{"formula": "BaSrB₂O₅", "sg": "P1", "xc": "DFT (r2SCAN)", "remark": "without LO-TO splitting", "maximum zone-center phonon frequency (no LO-TO splitting) [cm-1]": 1367}
{"formula": "C₂BrNO", "sg": "P1̄", "xc": "DFT (LDA)", "remark": "without LO-TO splitting", "maximum zone-center phonon frequency (no LO-TO splitting) [cm-1]": 2269}
{"formula": "inverse perovskite Ca₃SnO", "case": "+2.25% biaxial strain in the (110) plane", "xc": "DFT (r2SCAN)", "remark": "without LO-TO splitting", "maximum zone-center phonon frequency (no LO-TO splitting) [cm-1]": 288}
{"formula": "Fr₂SnCl₄", "sg": "I4/mmm", "xc": "BLYP+SOC", "remark": "without LO-TO splitting", "maximum zone-center phonon frequency (no LO-TO splitting) [cm-1]": 166}
{"formula": "Bi₂O₂Se (bismuth oxyselenide)", "sg": "I4/mmm", "xc": "DFT (r2SCAN)", "remark": "without LO-TO splitting", "maximum zone-center phonon frequency (no LO-TO splitting) [cm-1]": 435}
{"formula": "WMo2STe3Se2", "sg": "Cm", "case": "-1.5% biaxial strain in the (001) plane", "xc": "r²SCAN+rVV10", "remark": "without LO-TO splitting", "maximum zone-center phonon frequency (no LO-TO splitting) [cm-1]": 383}
{"formula": "Cs₄H₄TeS₃", "sg": "Cm", "xc": "DFT (r2SCAN)", "remark": "without LO-TO splitting", "maximum zone-center phonon frequency (no LO-TO splitting) [cm-1]": 4271}
{"formula": "TaNbAs₄", "sg": "Cm", "xc": "DFT (r2SCAN)", "remark": "without LO-TO splitting", "maximum zone-center phonon frequency (no LO-TO splitting) [cm-1]": 285}
{"formula": "BaSrBiF", "sg": "P4/nmm", "xc": "DFT (LDA)", "remark": "without LO-TO splitting", "maximum zone-center phonon frequency (no LO-TO splitting) [cm-1]": 207}
{"formula": "SrNiF₆", "sg": "R3̄", "case": "on the lattice of CaNiF6", "xc": "DFT-PBEsol", "remark": "without LO-TO splitting", "maximum zone-center phonon frequency (no LO-TO splitting) [cm-1]": 650}
{"formula": "Ga4N2PAs", "sg": "I-42m", "xc": "hybrid DFT (HSE06)", "remark": "without LO-TO splitting", "maximum zone-center phonon frequency (no LO-TO splitting) [cm-1]": 521}
{"formula": "InGa2NAs2", "sg": "Cm", "xc": "PET-OMAD-S (machine-learned potential)", "remark": "without LO-TO splitting", "maximum zone-center phonon frequency (no LO-TO splitting) [cm-1]": 549}
{"formula": "CsZnAs", "sg": "P-6m2", "xc": "hybrid DFT (HSE06)", "remark": "without LO-TO splitting", "maximum zone-center phonon frequency (no LO-TO splitting) [cm-1]": 231}
{"formula": "CaMg₂P₂O₈", "sg": "P3̄", "xc": "r²SCAN+D4", "remark": "without LO-TO splitting", "maximum zone-center phonon frequency (no LO-TO splitting) [cm-1]": 1203}
{"formula": "In₂ScAlAs₄", "sg": "R3m", "case": "on the lattice of In2GaAlAs4", "xc": "DFT (r2SCAN)", "remark": "without LO-TO splitting", "maximum zone-center phonon frequency (no LO-TO splitting) [cm-1]": 379}
{"formula": "Pt₄Cd", "sg": "R3̄m", "xc": "PET-OMAD-S (machine-learned potential)", "remark": "without LO-TO splitting", "maximum zone-center phonon frequency (no LO-TO splitting) [cm-1]": 183}
{"formula": "Zn₂GeO₄ (zinc germanate)", "sg": "Imma", "xc": "DFT-PBEsol", "remark": "without LO-TO splitting", "maximum zone-center phonon frequency (no LO-TO splitting) [cm-1]": 675, "measured": "Zn2GeO4 (R-3): highest zone-centre phonon = 802 cm⁻¹ (micro-Raman)"}
{"formula": "BaNiBr₆", "sg": "R3̄m", "xc": "PET-MAD-S 1.6 (machine-learned potential)", "remark": "without LO-TO splitting", "maximum zone-center phonon frequency (no LO-TO splitting) [cm-1]": 265}
{"formula": "NbRuIrCu", "sg": "Pmmm", "xc": "SevenNet-l3i5 (machine-learned potential)", "remark": "doubtful: it relaxed to a cell whose proportions differ from the given one's by over 8%; without LO-TO splitting", "maximum zone-center phonon frequency (no LO-TO splitting) [cm-1]": 197}
{"formula": "KTlO2", "sg": "R3m", "xc": "DFT-PBEsol", "remark": "without LO-TO splitting", "maximum zone-center phonon frequency (no LO-TO splitting) [cm-1]": 418}
{"formula": "Ba4CaTe5", "sg": "I4/mmm", "case": "+2.4% biaxial strain in the (110) plane, other dimensions held", "xc": "PET-OMat-S (machine-learned potential)", "remark": "without LO-TO splitting", "maximum zone-center phonon frequency (no LO-TO splitting) [cm-1]": 144}
{"formula": "MnAlSi", "sg": "I4mm", "xc": "PET-OMat-S (machine-learned potential)", "remark": "without LO-TO splitting", "maximum zone-center phonon frequency (no LO-TO splitting) [cm-1]": 493}
{"formula": "Ba₂Te₂SeS", "sg": "P1", "xc": "PET-OMat-S (machine-learned potential)", "remark": "without LO-TO splitting", "maximum zone-center phonon frequency (no LO-TO splitting) [cm-1]": 295}
{"formula": "RbCdInBr₆", "sg": "P312", "xc": "r²SCAN+D3(BJ)-ATM", "remark": "without LO-TO splitting", "maximum zone-center phonon frequency (no LO-TO splitting) [cm-1]": 188}
{"formula": "HgO2", "sg": "Pa-3", "case": "at 15 GPa", "xc": "DFT (r2SCAN)", "remark": "without LO-TO splitting", "maximum zone-center phonon frequency (no LO-TO splitting) [cm-1]": 880}
{"formula": "Sr₂PbSe₃", "sg": "P3̄m1", "xc": "DFT (r2SCAN)", "remark": "without LO-TO splitting", "maximum zone-center phonon frequency (no LO-TO splitting) [cm-1]": 182}
{"formula": "Ga₂Se₃ (gallium(III) selenide)", "sg": "I4₁md", "case": "+1.2% biaxial strain in the (001) plane", "xc": "DFT (r2SCAN)", "remark": "without LO-TO splitting", "maximum zone-center phonon frequency (no LO-TO splitting) [cm-1]": 300}
{"formula": "CuBr₃", "sg": "R3̄m", "case": "on the lattice of AgBr3", "xc": "PET-OMAD-S (machine-learned potential)", "remark": "without LO-TO splitting", "maximum zone-center phonon frequency (no LO-TO splitting) [cm-1]": 151}
{"formula": "KSnHI₂", "sg": "P2₁/m", "xc": "rVV10", "remark": "without LO-TO splitting", "maximum zone-center phonon frequency (no LO-TO splitting) [cm-1]": 1383}
{"formula": "CsClF₆", "sg": "R3̄", "case": "+1.6% biaxial strain in the (0001) plane", "xc": "DFT-PBEsol", "remark": "without LO-TO splitting", "maximum zone-center phonon frequency (no LO-TO splitting) [cm-1]": 589}
{"formula": "AgInTe₂ (silver indium telluride)", "sg": "I4̄2m", "case": "+1% biaxial strain in the (110) plane", "xc": "GAM", "remark": "without LO-TO splitting", "maximum zone-center phonon frequency (no LO-TO splitting) [cm-1]": 178, "measured": "unstrained AgInTe2 (I-42d): highest zone-centre phonon = 168 cm⁻¹ (far-infrared reflectivity)"}
{"formula": "Cu2TeBr6", "sg": "R-3", "case": "-2.4% uniaxial strain along [1-100]", "xc": "r²SCAN+D3(BJ)", "remark": "without LO-TO splitting", "maximum zone-center phonon frequency (no LO-TO splitting) [cm-1]": 213}